We ran r²SCAN on Y2Si3O3N4 [P21, #4] and found that its volume is 11.8 Å³ per atom.
When SrZn7O8 [Cm] is calculated with HSE06, the volume is 12.8 Å³ per atom.
When Ba24Bi15NbO64 [R3m, #160] is calculated with r²SCAN, the volume is 18.5 Å³ per atom.
We ran HSE06 on FeSi-type ruthenium monosilicide and found that its volume is 12.8 Å³ per atom.
We ran r2SCAN+rVV10 on NaIn [Fd-3m] and found that its volume is 24.1 Å³ per atom. As measured, it has a volume of 24.63 Å³/atom (diffraction).
We ran r²SCAN on ScRh3Si2 [Imma, #74] and found that its volume is 15.2 Å³ per atom.
We ran r²SCAN on Nd2Au2Zn15 [R-3m] and found that its volume is 16.3 Å³ per atom.
When Y24Cu7NiO48 [P-1] is calculated with r2SCAN+U, the volume is 12.9 Å³ per atom.
When Ba2IrO4 [I4/mmm, #139] is calculated with r2SCAN+rVV10, the volume is 15.2 Å³ per atom.
When Mg2HfIr3 [Cmmm, #65] is calculated with r²SCAN, the volume is 15.6 Å³ per atom.
When CaPd6BAs [F-43m, #216] is calculated with r²SCAN, the volume is 15.3 Å³ per atom.
We ran HSE06+D3 on ordered MgTe0.75S0.25 [Pmm2, #25] and found that its volume is 29.1 Å³ per atom.
We ran r²SCAN on Ca4MgCu [F-43m, #216] and found that its volume is 32.2 Å³ per atom.
We ran r2SCAN+rVV10 on Rb2Pb2Te3 [Pnma, #62] and found that its volume is 39.9 Å³ per atom.
We ran HSE06 on HAs3O6 [P21/c, #14] and found that its volume is 16.0 Å³ per atom.
We ran r2SCAN+rVV10 on LaCu [Pnma] and found that its volume is 24.1 Å³ per atom.
When HgInAsTe [R3m, #160] is calculated with r2SCAN+rVV10, the volume is 31.2 Å³ per atom.
When ReCd7In16Ge8As32 [I-42m] is calculated with r2SCAN+rVV10, the volume is 26.4 Å³ per atom.
We ran r²SCAN on Sr2Fe2O7 [Fd-3m, #227] and found that its volume is 11.9 Å³ per atom.
When Mg3Al2Se6 [R3, #146] is calculated with r2SCAN+rVV10, the volume is 26.1 Å³ per atom.
When Pd2AuBi [Fm-3m, #225] is calculated with r²SCAN, the volume is 18.2 Å³ per atom.
When tricopper germanide [P63/mmc, #194] is calculated with r²SCAN, the volume is 12.4 Å³ per atom.
We ran LDA on TaMoN [P4/nmm, #129] and found that its volume is 11.9 Å³ per atom. When TaMoN (P4/nmm) is measured, the volume is 12.34 Å³/atom (diffraction).
When CsPrSe2 [R-3m, #166] is calculated with r2SCAN+rVV10, the volume is 34.9 Å³ per atom.